DFT results

NiSn intermetallic [P6_3/mmc], ε_[0001] = -0.75%, uniaxial / DFT-PBEsol (remark: without LO-TO splitting) / highest Γ-point phonon frequency: 270 cm-1
yttrium sulfide fluoride [P-6m2] / DFT-PBEsol / volume: 16 Å^3/atom [experimental value: YSF (P63/mmc): volume = 19.88 Å³/atom (diffraction)]
Ge1 Mg4 P8 Sn3 [P1] / DFT-PBEsol / static εr: 12
ordered Zn0.5Cd0.5Te [Pmc2_1] / DFT-PBEsol / volume: 31 Å^3/atom
C1 N5 Ti4 V2 [P3m1] / DFT (LDA) / density of states N(E) averaged over approximately EF ± 0.4 eV: 0.446 states/eV per atom
MgAlIn2 intermetallic [I-4m2], -3% equibiaxial strain in (001) / DFT-r2SCAN / frequency of the lowest Γ-point optical mode (negative values denote imaginary frequencies): 77.65 cm-1
CaMgTe2 [Cmcm] / DFT-r2SCAN / formation enthalpy: -1.4 eV/atom
Al1 O6 Sb2 Sc1 [R3m] / r2SCAN+rVV10 / average electron effective mass: 0.50 mₑ
MgLa2TiO6 (magnesium lanthanum titanium oxide) [C2/m] / MS1 / volume: 12 Å^3/atom [experimental value: MgLa2TiO6 (P21/c): volume = 12.10 Å³/atom (diffraction)]
BeZn3S4 (beryllium zinc sulfide) [I-42m] / BLYP / theoretical bandgap: 2.8 eV
ordered Mg0.8Cd0.2O [C2/m] / DFT-PBEsol / frequency of the lowest Γ-point optical mode (negative values denote imaginary frequencies): 131.7 cm-1 / orientationally averaged electronic relative permittivity εr,∞: 3.723 / lattice thermal conductivity (κxx + κyy + κzz)/3 at 300 K: 7.996 W/(m·K) / average κL at 300 K (isotopically pure): 8.186 W/(m·K) / polarization-averaged long-wavelength refractive index: 1.929
BaZn intermetallic [Pm-3m] / MS2 / theoretical bandgap: 0.0 eV